Crystal & Space group & System & experiment & Functional & Remark & Result \\
\hline
SnCSi2Te8 & P3m1 & - & - & DFT-LDA & - & density of states within about 0.4 eV of the Fermi level 0.739 states/eV per atom \\
Hf$_2$SiN$_4$ & Cc & - & - & DFT-LDA & - & mean electron mass 1.31 electron masses \\
ZnZr$_2$ & I4/mmm & - & - & MACE-MPA-0 (machine-learned potential) & - & volume 20.4 Å³ per atom \\
Al$_6$P$_5$As & P3m1 & - & - & GFN1-xTB (tight binding) & - & shear modulus (Hill average) 36.04 GPa; Young's modulus (Hill average) 92.11 GPa; elastic constant C11 125.0 GPa; elastic constant C12 45.22 GPa; elastic constant C13 37.13 GPa; elastic constant C33 133.0 GPa \\
Zn5S3Se2 & R3m & - & - & DFT-LDA & - & volume 19.9 Å³ per atom \\
ordered Ba$_{0.5}$Sr$_{0.5}$TiO$_3$ & Imm2 & +1.2% uniaxial strain parallel to [100] & - & PET-MAD-S 1.6 (machine-learned potential) & - & energy relative to the unstrained cell 1.194 meV/atom; uniaxial stress, positive in tension 2.543 GPa \\
In$_2$AlAs$_3$ & Imm2 & fixed In$_2$AlP$_3$ cell & - & HSE06@PBE & - & calculated band gap 1.74 eV \\
CsInHf$_2$O$_6$ & P4/mmm & - & - & DFT (PBE) & - & volume 14.3 Å³ per atom \\
Cd$_6$S$_5$Se & P$\bar{3}$m1 & - & - & PET-OMAD-S (machine-learned potential) & - & volume 20.2 Å³ per atom \\
rock-salt NaBr & - & - & band gap = 7.5 eV (NaCl structure) & PBE+D3(BJ) & - & calculated band gap 4.21 eV \\
VSn$_2$S$_6$ & - & 2D sheet & - & DFT-LDA & - & work function 6.11 eV \\
W$_2$MoO$_9$ & Cmmm & +2% uniaxial strain parallel to [010] & - & PET-MAD-S 1.6 (machine-learned potential) & - & volume 15.1 Å³ per atom \\
Ti3C2Si & P63/mmc & - & - & DFT (PBE) & doubtful: it includes the strain energy of another functional's geometry & energy of formation -0.86 eV per atom \\
Mo & Im$\bar{3}$m & - & volume = 15.59 Å³/atom (diffraction) & WC & - & volume 15.5 Å³ per atom \\
CoNiSi$_4$ & C2/m & +3% equibiaxial strain in (001) & - & SevenNet-l3i5 (machine-learned potential) & - & volume 13.2 Å³ per atom \\
ordered Zn$_{0.5}$Hg$_{0.5}$S$_{0.5}$Se$_{0.5}$ & R3m & +0.5% equibiaxial strain in (0001) & - & DFT (PBEsol) & - & lattice constant a 4.090 Å; lattice constant c 19.88 Å; density 6.521 g/cm³; mean distance to the nearest neighbour 2.408 Å; shortest distance from Hg to its first shell of neighbours 2.540 Å; longest distance from Hg to its first shell of neighbours 2.636 Å \\
ordered PbS$_{0.5}$Se$_{0.5}$ & - & 2D sheet, in-plane uniaxial ε = -1%, ⊥ shortest lattice translation & - & r2SCAN meta-GGA & doubtful & ionization potential 4.55 eV \\
tetragonal NaTaO3 & P4/mbm & - & - & optB88-vdW & doubtful & hole mass (harmonic mean over directions) 1.709 m_e \\
ZrGeO$_4$ & R$\bar{3}$m & - & - & r2SCAN meta-GGA & - & mean electron mass 0.73 electron masses \\
CsAu$_4$Se$_3$ & P4/mmm & - & - & r2SCAN meta-GGA & doubtful: it includes the strain energy of another functional's geometry & energy of formation -0.10 eV per atom \\
HfPtSe$_4$ & P2/m & -1.6% equibiaxial strain in (100) & - & PBE+D3(BJ) & - & lattice constant a 5.965 Å; lattice constant b 3.683 Å; lattice constant c 6.011 Å; density 8.678 g/cm³; mean distance to the nearest neighbour 2.571 Å; shortest distance from Pt to its first shell of neighbours 2.539 Å \\
SnWS5 & C2 & - & - & DFT (PBEsol) & doubtful: the gap is so narrow that the bands may be inverted & hole mass (harmonic mean over directions) 0.225 m_e \\
Ba$_2$NiVO$_6$ & P4/mmm & - & - & DFT-LDA & - & calculated band gap 0.00 eV \\
Au2PdSn3 & R-3c & - & - & SevenNet-0 (machine-learned potential) & - & elastic constant C44 12.19 GPa \\